DFT results

Q: What does rigid-ion Morse (force field) give for θ-Al2O3 (space group C2/m) (+0.8% uniaxial strain along [100])?
A: The atomic volume is 9 Å³ per atom.
Measurements on unstrained Al2O3 (C2/m) find a volume of 9.37 Å³/atom (diffraction).

Q: What does DFT-HSE06 give for intermetallic V2Pd8NiRu (space group C2/m)?
A: The atomic volume is 14 Å³ per atom.

Q: What does PET-MAD-S 1.6 (machine-learned potential) give for the magnesium lead tin selenide MgPbSnSe3 (space group P3m1)?
A: The atomic volume is 26 Å³ per atom.

Q: What does r2SCAN+SOC give for intermetallic Pt2SnPb (space group P-6m2)?
A: The atomic volume is 21 Å³ per atom.

Task: estimate the DFT-PBEsol result for gallium niobate (space group C2/m) (+4.5% equibiaxial strain in (010)).
Answer: atomic volume 13 Å³ per atom
Measurements on unstrained GaNbO4 (C2) find a volume of 12.59 Å³/atom (diffraction).

Q: What does r2SCAN+SOC give for Ti2GaC (space group R3m)?
A: The atomic volume is 14 Å³ per atom.

Task: estimate the MACE-MPA-0 (machine-learned potential) result for TiCuIn (space group P63/mmc).
Answer: atomic volume 17 Å³ per atom

Q: What does DFT-r2SCAN give for FrAgHgS2 (space group I-4m2)?
A: The atomic volume is 28 Å³ per atom.

Q: What does DFT-r2SCAN give for the indium aluminum gallium selenide In2AlGaSe4 (space group Cm)?
A: The atomic volume is 28 Å³ per atom.

Task: estimate the r2SCAN+SOC result for the francium bismuth bromide FrBiBr6 (space group R-3).
Answer: atomic volume 38 Å³ per atom

Q: What does DFT-r2SCAN give for intermetallic SrPd3PtAg (space group R3m)?
A: The atomic volume is 18 Å³ per atom.

Q: What does HISS give for ordered GaP0.5Sb0.5 (space group Cm)?
A: The atomic volume is 24 Å³ per atom.

Q: What does r2SCAN+rVV10 give for Sn2Sb2Te5 (space group P-3m1)?
A: The atomic volume is 32 Å³ per atom.

Task: estimate the optB88-vdW result for ordered Ga0.5Al0.5N (space group R3m) (+2.4% equibiaxial strain in (0001)).
Answer: atomic volume 12 Å³ per atom

Task: estimate the DFT-r2SCAN result for the francium potassium fluoride FrK3F4 (space group Cmmm).
Answer: atomic volume 22 Å³ per atom

Q: What does DFT-r2SCAN give for CaMgSF2 (space group P4mm)?
A: The atomic volume is 16 Å³ per atom.

Q: What does DFT-PBEsol give for ScGaAl2N4 (space group R3m) (+1.5% biaxial strain in the (0001) plane)?
A: The atomic volume is 12 Å³ per atom.

Task: estimate the DFT (LDA) result for Mg4SiGeO8 (space group P3m1).
Answer: atomic volume 10 Å³ per atom

Q: What does DFT-PBEsol give for CuO (space group P42/mmc)?
A: The atomic volume is 11 Å³ per atom.
As measured, CuO (C2/c) has a volume of 10.11 Å³/atom (diffraction).

Task: estimate the DFT-HSE06 result for TaV3CN3 (space group P4mm).
Answer: atomic volume 9 Å³ per atom

Task: estimate the DFT-r2SCAN result for the indium aluminum nitride InAl2N3 (space group Imm2) (+1% equibiaxial strain in (010)).
Answer: atomic volume 12 Å³ per atom

Task: estimate the DFT-r2SCAN result for the lithium magnesium cadmium antimonide Li2MgCdSb2 (space group P-4m2).
Answer: atomic volume 25 Å³ per atom

Q: What does MS-B86bl give for Ca2YMg3 (space group P4/mmm)?
A: The atomic volume is 31 Å³ per atom.

Q: What does HISS give for Ga4AlN2As3 (space group R3m)?
A: The atomic volume is 18 Å³ per atom.

Task: estimate the DFT-PBEsol result for Ca3GeO (space group Imma) (+0.75% equibiaxial strain in (001)).
Answer: atomic volume 21 Å³ per atom
Measurements on unstrained Ca3GeO (Pm-3m) find a volume of 21.14 Å³/atom (diffraction).

Task: estimate the PBE0 result for Sr9PN5 (space group Cm).
Answer: atomic volume 23 Å³ per atom

Task: estimate the DFT-PBEsol result for intermetallic RuCu2 (space group Immm).
Answer: atomic volume 12 Å³ per atom

Task: estimate the r2SCAN+D3(BJ) result for barium fluorosilicate (space group Fm-3m).
Answer: atomic volume 20 Å³ per atom
Experimentally, BaSiF6 (R-3m) has a volume of 13.08 Å³/atom (diffraction).

Task: estimate the DFT-r2SCAN result for CaGeO3 (space group R-3).
Answer: atomic volume 12 Å³ per atom
Measurements on CaGeO3 (Pnma) find a volume of 10.32 Å³/atom (diffraction).

Q: What does DFT-r2SCAN give for In2Al5As6Sb (space group R3m) (-1.5% equibiaxial strain in (0001))?
A: The atomic volume is 25 Å³ per atom.

Task: estimate the DFT-HSE06 result for the lutetium indium gallium nitride Lu3InGaN5 (space group Imm2).
Answer: atomic volume 12 Å³ per atom

Q: What does DFT-r2SCAN give for ordered InAs0.8Sb0.2 (space group R3m)?
A: The atomic volume is 30 Å³ per atom.